Computed values

At the HSE06 level, Ho2CuS in Cmcm shows a mean atomic volume of 21.1 Å^3/atom.

According to Meep, on r2SCAN+rVV10 with the gap of HSE06, As2O7Tl4 in C2/c has a flat-lens zone efficiency at λ = 633 nm of 40.5 %.

At the r²SCAN level, Ba4OP2(10-2) in P21/c shows an ionisation energy of 2.29 eV.

According to r²SCAN, pyrochlore Ir2O7Y2 has a formation energy of -2.31 eV per atom.

At the Boltzmann equation in r2SCAN+rVV10 level, MgHg3S4 in I-42m (temperature: 300) shows an isotropic average of the lattice thermal conductivity tensor at room temperature (Boltzmann transport, r2SCAN meta-GGA) of 0.43 W/(m K), a lowest directional κL at room temperature (r2SCAN, phonon BTE) of 0.37 W/(m K), a ratio of largest to smallest principal lattice thermal conductivity at room temperature from the phonon Boltzmann equation at the r²SCAN level of 1.26, a mean phonon Γ/ω at room temperature (r2SCAN BTE) of 7.84 % and a proportion of κL due to wave-like phonon tunnelling at room temperature (Boltzmann equation, r2SCAN) of 38.29 %.

According to the Bethe-Salpeter equation (on r2SCAN's bands, from HSE06's gap), scheelite-type BaMoO4 (gap: HSE06) has a first bright exciton energy (based on the HSE06 gap) of 3.77 eV.

At the r²SCAN level, S3SeZn4 in I-42m shows a ρ_calc of 4.46 g/cm3, an energy above the convex hull of competing phases of 6 meV/atom and an energy of cohesion of 3.10 eV per atom.

At the r2SCAN, at 300 K with vibrations level, keithconnite (Pd20Te7) shows a mean atomic volume at room temperature (r²SCAN, lattice vibrations included) of 17.43 Å^3/atom.

According to r²SCAN, BaCeO6SrZr(110) in P-1 has a specific surface energy of 1.00 J/m².

At the r2SCAN+rVV10 level, O12SnV4 in P-1 shows a ρ_calc of 4.28 g/cm3, an energy above the convex hull of competing phases of 33 meV/atom and an energy of cohesion of 5.75 eV per atom.

At the r²SCAN level, Sc4CoRu3 in I4/mmm shows a mean atomic volume of 16.2 Å^3/atom.

According to r2SCAN+U, F6MnSr in R-3 (remark: the magnetic order is undecided) has a largest site-resolved magnetic moment of 2.50 μB, a saturation magnetic polarisation Js of 0.30 T and an E(lowest non-FM order) − E(FM) of 0.0 meV per magnetic atom.

According to r²SCAN, As2Ba2Zn in Ibam has a κ_lat along the a axis at room temperature from the phonon Boltzmann equation in r2SCAN of 1.39 W/(m K), a lattice thermal conductivity along the b axis at room temperature (BTE, r2SCAN) of 1.15 W/(m K), a phonon thermal conductivity along the c axis at room temperature from r2SCAN Boltzmann transport calculations of 1.76 W/(m K), a κ-weighted median phonon MFP (r2SCAN, BTE, 300 K) of 21.6 nm, a r2SCAN-BTE orientationally averaged lattice thermal conductivity at room temperature in the isotopically pure limit of 1.44 W/(m K) and a four-phonon contribution to the total scattering rate of heat-carrying phonons at room temperature (BTE, r2SCAN) of 6.0 %.

At the linear response in r2SCAN level, MAX-phase CGeTi2 shows an electron-phonon interaction constant λ of 0.362.

At the r2SCAN+rVV10 level, La2I3Cl3 in Cm (temperature: 300) shows a LTC in the direction of easiest heat flow at room temperature from the phonon Boltzmann equation at the r2SCAN level of 1.25 W/(m K), a r2SCAN-BTE orientationally averaged lattice thermal conductivity at room temperature in the isotopically pure limit of 0.76 W/(m K), a four-phonon contribution to the total scattering rate of heat-carrying phonons at room temperature (BTE, r2SCAN) of 16.0 %, a κ-weighted median phonon MFP (r2SCAN, BTE, 300 K) of 10.4 nm, a κ_lat along the a axis at room temperature from the phonon Boltzmann equation in r2SCAN of 0.43 W/(m K) and a lattice thermal conductivity along the b axis at room temperature (BTE, r2SCAN) of 1.25 W/(m K).

At the r²SCAN level, Ba4Zn3Ga5 in P-6m2 shows a mean atomic volume of 28.7 Å^3/atom.

At the r²SCAN level, the (101) surface of LiBa3Ti5Ta3O21 in Cmc21 shows a specific surface energy of 1.05 J/m².

At the r²SCAN level, FeNi6Zr2 in C2/m (remark: the magnetic order is undecided) shows a net spin moment of 0.44 μB/atom.

At the HSEsol level, CdMg2Se3 in Cmc21 shows a static relative permittivity of 7.4.

According to r²SCAN, Ba2ZnSi2O7 in C2/c has a ρ_calc of 4.72 g/cm3, an energy above the convex hull of competing phases of -18 meV/atom and an energy of cohesion of 5.90 eV per atom. When Ba2ZnSi2O7 (C2/c) is measured, the density is 4.75 g/cm³ (Eu-doped).

At the G0W0 from PBEsol level, AuHfNi in I4mm (start: PBEsol) shows a G0W0/PBEsol hot-electron lifetime at 2 eV of 10.1 fs, a hot-electron inelastic scattering length at 2 eV by G0W0 starting from PBEsol of 3.2 nm, an inelastic lifetime τ of 2 eV holes from PBEsol-based G0W0 of 4.8 fs, a hot-hole inelastic scattering length at 2 eV by G0W0 starting from PBEsol of 0.7 nm and a hot-electron inelastic scattering length at 5 eV by G0W0 starting from PBEsol of 0.6 nm.

At the r2SCAN+U level, GeO5PV in P-1 shows a bulk elastic modulus of 42 GPa.

At the r²SCAN level, Ba6Pt2Zn in C2/m shows a calculated VBM–CBM gap of 0.00 eV.

At the r²SCAN level, SrAl9ZrO15(BO3) in P63/m shows a shear modulus G of 125 GPa and a Young modulus of 312 GPa.

At the r2SCAN, on the structure from HSEsol, of the electrons alone, at long wavelengths level, Cd2CuGaTe4 in I-42m shows a refractive index n (r2SCAN) of 3.042 and a Δn (r2SCAN) of 0.035.

At the r²SCAN level, Ni3N in P6322 shows a 300 K resistivity of 8-nm-wide square nanowires from r2SCAN, corrected for spin-orbit interaction where applicable of 24.0 μΩ·cm, an electron Drude lifetime τD at room temperature from r2SCAN, with spin–orbit correction if any of 18.6 fs, a Ziman resistivity ρe-ph at T = 77 K (r²SCAN plus SOC correction, if any) of 3.72 μΩ·cm, a plasma frequency (r2SCAN, with any SOC correction) of 3.03 eV, a phonon-limited (1/ρ)(dρ/dT) at room temperature of 0.393 % per K and a r2SCAN electrical resistivity anisotropy ratio (max/min, including any SOC correction) of 2.51.

According to HSE06, MgP4Si2Zn in I-4 has a calculated Eg^dir of 1.99 eV.

At the r²SCAN level, Rb2CrO3 in C2/c shows a formation energy of -2.03 eV per atom.

At the optB88-vdW level, AgF4OV in P21/c shows a calculated VBM–CBM gap of 1.59 eV.

At the HSE06 level, SrPd3O6 in Cmmm shows a formation energy of -0.90 eV per atom.

According to r²SCAN, MgNiGe in Pnma has a mean atomic volume of 14.9 Å^3/atom. Measurements on it find a volume of 15.25 Å³/atom (293 K, diffraction).

According to r²SCAN, Ca3O4Sr in C2/m has a ρ_calc of 3.86 g/cm3, an energy above the convex hull of competing phases of 24 meV/atom and an energy of cohesion of 5.56 eV per atom.